| crystal | symmetry | system | method | remark | result | lab value |
|---|---|---|---|---|---|---|
| orthorhombic ordered Hg$_{0.75}$Zn$_{0.25}$Te | Amm2 | - | PET-OMat-S (machine-learned potential) | - | highest zone-centre vibration of the computed cell 148.6 cm⁻¹ | - |
| orthorhombic intermetallic Ti$_{3}$CoIr$_{2}$Al$_{6}$ | Cmmm | pressure: 5 GPa | r²SCAN | - | lowest optical phonon at the zone centre (negative if imaginary) 110.9 cm⁻¹ | - |
| tetragonal rhodium copper silicide Rh$_{2}$CuSi$_{2}$ | P4/mbm | - | r2SCAN+rVV10 | - | formation energy -0.57 eV per atom | - |
| hexagonal ordered Nb$_{2}$CSi$_{0.5}$Sn$_{0.5}$ | P$\bar{6}$m2 | - | GGA-PBEsol | without LO-TO splitting | highest zone-center phonon frequency 631 cm⁻¹ | - |
| trigonal intermetallic Sc$_{3}$Pt$_{2}$ | P$\bar{3}$m1 | - | AM05 | - | calculated band gap 0.00 eV | - |
| trigonal intermetallic La$_{2}$Ir | P$\bar{3}$m1 | - | GGA-PBEsol | without LO-TO splitting | highest zone-center phonon frequency 137 cm⁻¹ | - |
| D022 Ni$_{3}$Mo | I4/mmm | - | GGA-PBEsol | - | density of states within about 0.2 eV of the Fermi level 0.750 states/eV per atom; mean Fermi velocity 3.082 10⁵ m/s; shear modulus (Hill average) 107.5 GPa; Young's modulus (Hill average) 283.3 GPa; elastic constant C11 350.3 GPa; elastic constant C12 229.2 GPa | - |
| orthorhombic ZnAg$_{2}$SiS$_{2}$Se$_{2}$ | Fmm2 | - | PET-OMat-S (machine-learned potential) | - | formation energy -0.41 eV per atom | - |
| Sc6BiAs2Se3 | C2/m | - | PET-OMat-S (machine-learned potential) | - | volume 21.7 Å³ per atom | - |
| open-framework Si (Si24) | - | sheared by +3.38% between the [010] and [001] axes | RS-DDH | - | calculated smallest direct gap 1.012 eV | unstrained Si (Cmcm): smallest direct gap 1.39 eV (powder, optical absorption edge) |
| rhombohedral ordered Mg$_{0.2}$Zn$_{0.8}$S$_{0.4}$Se$_{0.6}$ | R3m | - | vdW-DF3-opt1 | - | calculated smallest direct gap 1.368 eV | - |
| tetragonal barium silver carbide BaAgC$_{2}$ | P4/mmm | - | OFR2 | - | volume 18.8 Å³ per atom | - |
| tetragonal intermetallic Pd$_{2}$InHf | P4/mmm | - | r2SCAN-L | - | calculated band gap 0.00 eV | Pd2InHf (Heusler, Fm-3m): band gap 0 eV (a metal, no gap) |
| orthorhombic intermetallic Rh$_{2}$Ni$_{3}$ | Immm | -1.5% (100) biaxial strain | r²SCAN | - | lattice constant a 2.639 Å; lattice constant b 3.551 Å; lattice constant c 12.68 Å; density 10.68 g/cm³; mean distance to the nearest neighbour 2.499 Å; shortest distance from Ni to its first shell of neighbours 2.489 Å | - |
| tetragonal SnCuLiMgS$_{4}$ | I$\bar{4}$ | - | r²SCAN | - | mean electron effective mass 0.29 electron masses | - |
| trigonal Sn$_{3}$HfSSe$_{7}$ | P3m1 | +1.2% (0001) biaxial strain | LDA | - | energy relative to the unstrained cell 2.596 meV/atom; mean in-plane stress, positive in tension 1.506 GPa | - |
| Sr6AuN | C2/m | - | r2SCAN+D3(BJ) | - | volume 38.9 Å³ per atom | - |
| monoclinic ordered MoS$_{0.5}$SeTe$_{0.5}$ | Pm | - | SevenNet-l3i5+D3(BJ) (machine-learned potential) | without LO-TO splitting | highest zone-center phonon frequency 372 cm⁻¹ | - |
| hexagonal scandium palladium gallium silicide Sc$_{3}$Pd$_{2}$Ga$_{3}$Si | P$\bar{6}$2m | fixed Sc$_{3}$Pd$_{2}$Al$_{3}$Si cell | r²SCAN | doubtful | density of states within about 0.2 eV of the Fermi level 0.321 states/eV per atom | - |
| triclinic AlPS$_{3}$Se | P1 | +1.6% (001) biaxial strain | PET-OMat-S+D3(BJ) (machine-learned potential) | - | energy relative to the unstrained cell 0.566 meV/atom; mean in-plane stress, positive in tension 0.249 GPa | - |
| rhombohedral hafnium tantalum zirconium nitride Hf$_{2}$TaZr$_{3}$N$_{6}$ | R32 | - | SevenNet-l3i5 (machine-learned potential) | - | shear modulus (Hill average) 133.0 GPa; Young's modulus (Hill average) 343.6 GPa; elastic constant C11 445.3 GPa; elastic constant C12 181.9 GPa; elastic constant C13 179.6 GPa; elastic constant C33 504.2 GPa | - |
| rhombohedral magnesium cadmium palladium silicide MgCdPd$_{3}$Si | R3m | uniaxial [1$\bar{1}$00] strain of -1.6% | GGA-PBEsol | - | volume 15.8 Å³ per atom | - |
| InGaBi2 | P3m1 | - | PET-OMAD-S (machine-learned potential) | - | bulk modulus 36 GPa | - |
| orthorhombic ordered KMg$_{0.5}$Zn$_{0.5}$AuSe$_{2}$ | C222 | - | HSE06 | - | mean electron effective mass 0.38 electron masses | - |
| rhombohedral GaCdSbTe | R3m | - | GGA-PBEsol | - | lowest optical phonon at the zone centre (negative if imaginary) 33.45 cm⁻¹; mean lattice thermal conductivity at 300 K 6.714 W/(m K); lattice thermal conductivity across the c axis at 300 K 6.991 W/(m K); lattice thermal conductivity along the c axis at 300 K 6.160 W/(m K); mean lattice thermal conductivity at 300 K with a single isotope of each element 6.846 W/(m K) | - |
| trigonal tin zirconium selenide Sn$_{3}$ZrSe$_{8}$ | P$\bar{3}$m1 | - | SevenNet-l3i5 (machine-learned potential) | doubtful: it includes the strain energy of another functional's geometry | formation energy -0.57 eV per atom | - |
| CdAs2PbO6 | R3 | on the lattice of CdSb2PbO6 | GGA-PBEsol | - | lowest optical phonon at the zone centre (negative if imaginary) 63.45 cm⁻¹; mean electronic relative permittivity 5.234; long-wavelength refractive index (mean over directions) 2.288 | - |
| antiperovskite Ca3SnO | Pm-3m | - | GGA-PBEsol | - | longitudinal speed of sound in a polycrystal 5.708 km/s; transverse speed of sound in a polycrystal 3.583 km/s; elastic Debye temperature 420.2 K | - |
| BaCa4Cd | P4/mmm | -1.5% biaxial strain in the (001) plane | GGA-PBEsol | - | volume 38.1 Å³ per atom | - |
| orthorhombic manganese cadmium oxide MnCd$_{3}$O$_{4}$ | Pmmm | - | GGA-PBEsol | - | volume 12.3 Å³ per atom | - |
| hexagonal lead tin sulfide PbSnS$_{2}$ | P6$_{3}$mc | - | rVV10 | doubtful: it relaxed to a cell whose proportions differ from the given one's by over 8% | formation energy -0.49 eV per atom | - |
| SnZnSe2 | P63mc | - | rVV10 | - | mean electron effective mass 0.19 electron masses | - |